DFT results

Pd2Ti2La in Fmmm by mBEEF → volume 21 Å³/atom
B8 barium monoxide, +1.2% axial strain in the [1-100] direction by DFT (PBEsol) → volume 20 Å³/atom
MoPt2-type Pt2V in Immm, biaxially strained by -1.5% in the (010) plane by MEAM (force field) → volume 14 Å³/atom [observed: unstrained Pt2V (Immm): volume = 14.39 Å³/atom (diffraction)]
Mn3BeTe4 in Cm by HSE06 hybrid DFT → volume 30 Å³/atom
Al2In3P4As in Imm2 by PET-OMAD-S (machine-learned potential) → volume 24 Å³/atom
Heusler Co2FeSn in Fm-3m by HSE06 hybrid DFT → volume 13 Å³/atom
In2Mg3 in P-3m1 by SCAN → volume 25 Å³/atom
BiSr2I in R-3m by PET-OMAD-S (machine-learned potential) → volume 39 Å³/atom
Sb2STeSe in P2/m by rVV10 → volume 29 Å³/atom
PtCoY2B in P4/mmm by r2SCAN meta-GGA → volume 18 Å³/atom
CaB2Te4 in Cccm by r2SCAN+rVV10 → volume 26 Å³/atom
Ga2InP3 in Cmc21, biaxially strained by +2.4% in the (100) plane by GFN1-xTB (tight binding) → volume 24 Å³/atom